PBEsol gives substitutional zinc on the boron site in w-boron nitride (1/24 substitution) a theoretical largest eigenvalue gap in the neighborhood of the Fermi level of 4.934 eV and a theoretical E_gap (HOMO-LUMO) of 0.000 eV. Experimentally, undoped BN (hexagonal (α-BN), P63/mmc) has a band gap of 6.0 eV (approximate).
HSE06@PBE gives a sheet of ordered In0.5Ga0.5Se (space group C2/m, No. 12) (N = 2 layers) an ionization potential of 5.66 eV.
LDA predicts that a (100) slab of ordered Si0.5Sn0.5 (space group Imm2, No. 44) (hydrogen-terminated film, 4.2 Å thick) (remark: doubtful: it includes the strain energy of another functional's geometry) has a surface energy referenced to the bulk and molecular H2 of 0.095 J/m^2.
PBE gives the (11-20) surface of MgScGaO4 (space group R3m) (8.2 Å film) an electron affinity of 2.39 eV.
PBE+D3 predicts that the (0001) surface of Lu2O3 (space group P-3m1) (11.3 Å film) has an ionization potential of 6.34 eV.
r2SCAN predicts that substitutional calcium on the lanthanum site in lanthanum hexaboride (LaB6) (space group Pm-3m, No. 221) (1/8 substitution) has a substitutional energy of 1.12 eV.
LDA predicts that Cu4MnCdSn2S8 (space group Amm2) has a theoretical bandgap of 0.00 eV.
HSE06@PBE predicts that a sheet of ordered InTe0.5Se0.5 (space group P6_3mc, No. 186) (number of layers: 1) has a theoretical bandgap of 1.79 eV.
GFN1-xTB (tight binding) gives SnSi5C6 (space group Cm, No. 8) a theoretical bandgap of 1.73 eV.
PBE gives a neutral yttrium-site vacancy in M'-type yttrium tantalate (24-atom supercell) a mean outward relaxation of the nearest neighbours around the defect of 0.162 Å and a max. displacement of host atoms of 0.291 Å.
PBE0@PBE predicts that a (10-10) slab of wurtzite gallium phosphide (space group P6_3mc, No. 186) (6.6 Å slab) has a theoretical lowest direct band-gap energy E_dir of 3.055 eV. In the lab, GaP (P63mc) shows a band gap of 2.19 eV (nanostructure, film, 10 K, photoluminescence excitation).
r2SCAN predicts that a neutral silicon-on-nickel antisite (site 1 of 3) in Ni3IrSi4 (space group Pm, No. 6) (32-atom supercell) has a DOS within ~0.4 eV of E_F of 0.284 states/eV per atom.
LDA gives a (001) slab of cadmium (Cd) (space group I4/mmm, No. 139) (10.1 Å slab) a theoretical bandgap of 0.00 eV. Experimentally, bulk Cd (P63/mmc) has a band gap of 0 eV (a metal, no gap).
r2SCAN predicts that substitutional nitrogen on the carbon site (next to 1 Hf and 3 Si) in HfSiC2 (space group P3m1, No. 156) (1/18 substitution) has a unit-cell parameter a of 3.340 Å, a length of lattice vector c of 5.410 Å, a mean distance between the dopant and its 4 nearest neighbours of 2.077 Å and a change in average atomic volume of -0.348 %.
PBEsol gives zinc-blende gallium antimonide (space group F-43m, No. 216) (remark: doubtful: the k-mesh, or the interpolation on it, may be too coarse) a bulk modulus B_0 of 48 GPa. As measured, GaSb (F-43m) has a bulk modulus of 57 GPa.
PBE gives Zr3SnGeC3 (space group R3m, No. 160) an E_f of 0.11 eV per atom.
PBE predicts that hexagonal WO3 (space group P6/mmm) has an E_f of -2.12 eV per atom. Experimentally, WO3 (α) has a formation enthalpy of -842.9 kJ/mol (298 K).
PBEsol predicts that a neutral chromium-on-tantalum antisite in chromium tantalate (CrTaO4) (space group Cmmm, No. 65) (relative to the pure elements, supercell of 24 atoms) has an E_form of 2.99 eV.
optB86b-vdW gives boron phosphide (BP) (space group P-6m2, No. 187) a theoretical bandgap of 0.66 eV. When BP (adamantine, F-43m) is measured, the band gap is 2.0 eV (300 K).
PBE0 gives a neutral sulfur-site vacancy (next to 1 Cd and 3 Hg) in Hg3Zn2CdS3Se3 (space group P31m, No. 157) (36-atom supercell) a theoretical largest eigenvalue gap in the neighborhood of the Fermi level of 2.465 eV and a theoretical E_gap (HOMO-LUMO) of 2.465 eV.
r2SCAN gives a (10-10) slab of δ-AuSn (15.0 Å slab) a DOS within ~0.2 eV of E_F of 0.414 states/eV per atom.
PET-MAD-S 1.6 (machine-learned potential) predicts that ordered Hf2Zr0.5Ti0.5N2 (space group Pm, No. 6) has a transverse sound velocity v_t of the polycrystalline aggregate of 2.985 km/s and a Debye temperature derived from elastic moduli of 414.1 K.
HSE06 predicts that substitutional lead on the antimony site in trigonal cesium antimony bromide (space group P-3m1, No. 164) (1/4 substitution) has a theoretical largest eigenvalue gap in the neighborhood of the Fermi level of 2.402 eV and a theoretical E_gap (HOMO-LUMO) of 0.000 eV. Measurements on undoped Cs3Sb2Br9 (P-3m1) find an optical gap of 2.52 eV (powder, absorption edge).
r2SCAN+rVV10 gives BiCrO3 (space group R32) (remark: doubtful: it includes the strain energy of another functional's geometry) an E_f of -1.70 eV per atom.